First-principles data

## CoAu$_{5}$In$_{2}$Bi$_{2}$ (P3m1)
WC results
remark: doubtful
N(E) within ~0.2 eV of E$_{F}$: 0.450 states/eV per atom

## SnSiC$_{2}$ (Pmm2)
r²SCAN+rVV10 results
volume: 15.1 Å³/atom

## Ga$_{8}$C$_{4}$S$_{2}$TeSe (Imm2), on the lattice of Sc8C4S2TeSe
HSE06 results
calculated bandgap energy: 0.00 eV

## TiZrO$_{4}$ (C2/m), -1.5% uniaxial strain along [001]
r2SCAN results
calculated lowest direct band-gap energy E$_{dir}$: 3.715 eV
experiment: unstrained TiZrO4 (alloy, Pbcn): band gap 3.65 eV (diffuse reflectance at room temperature)